DFT results

r²SCAN predicts that Be3HgSe4 (space group P-43m) (remark: without LO-TO splitting) has a highest optical phonon frequency at Γ of 513 cm^-1.
r²SCAN predicts that Ra2YBiO6 (space group C2/m) (remark: without LO-TO splitting) has a highest optical phonon frequency at Γ of 683 cm^-1.
HSE06 predicts that NiNb2 (space group I4/mcm) (under biaxial strain of +0.8% in the (100) plane) (remark: without LO-TO splitting) has a highest optical phonon frequency at Γ of 326 cm^-1.
GGA-PBEsol gives Zn5S2Se3 (space group I-4m2) (remark: without LO-TO splitting) a highest optical phonon frequency at Γ of 315 cm^-1.
PET-OMAD-S (machine-learned potential) predicts that B2 CuPd (under biaxial strain of -1.5% in the (111) plane) (remark: without LO-TO splitting) has a highest optical phonon frequency at Γ of 240 cm^-1.
vdW-DF-C09 gives ZrCu2Sn (space group Fm-3m) (remark: without LO-TO splitting) a highest optical phonon frequency at Γ of 186 cm^-1.
GFN1-xTB (tight binding) gives In2PAs (space group R3m) (under biaxial strain of +1% in the (0001) plane) (remark: without LO-TO splitting) a highest optical phonon frequency at Γ of 337 cm^-1.
SevenNet-l3i5 (machine-learned potential) gives V2Si (space group I4/mcm) (remark: without LO-TO splitting) a highest optical phonon frequency at Γ of 454 cm^-1.
MACE-MPA-0 (machine-learned potential) gives AgCuAl3 (space group I4mm) (remark: without LO-TO splitting) a highest optical phonon frequency at Γ of 237 cm^-1.
r²SCAN predicts that AlGa3P3Sb (space group R3m) (in the Ga3AlP3As lattice) (remark: without LO-TO splitting) has a highest optical phonon frequency at Γ of 490 cm^-1.
r²SCAN gives CoAuSe2 (space group P63/mmc) (in the AuCoS2 lattice) (remark: without LO-TO splitting) a highest optical phonon frequency at Γ of 398 cm^-1.
r²SCAN gives Rb2TaSBr5 (space group I4mm) (remark: without LO-TO splitting) a highest optical phonon frequency at Γ of 476 cm^-1.
GGA-PBEsol predicts that In4GeS3 (space group I4/mmm) (remark: without LO-TO splitting) has a highest optical phonon frequency at Γ of 211 cm^-1.
HSE06 predicts that MgGeP2 (space group I-42d) (at 1.5 GPa) (remark: without LO-TO splitting) has a highest optical phonon frequency at Γ of 403 cm^-1.
r²SCAN gives diindium trioxide (In2O3) (space group R-3) (remark: without LO-TO splitting) a highest optical phonon frequency at Γ of 611 cm^-1. As measured, In2O3 (cubic bixbyite, Ia-3) has a highest zone-centre phonon of 636.2 cm⁻¹ (single crystal, 10 K, Raman spectroscopy).
r²SCAN gives lithium hexafluorogermanate (Li2GeF6) (space group P-31m) (in the Li2SnF6 lattice) (remark: without LO-TO splitting) a highest optical phonon frequency at Γ of 586 cm^-1.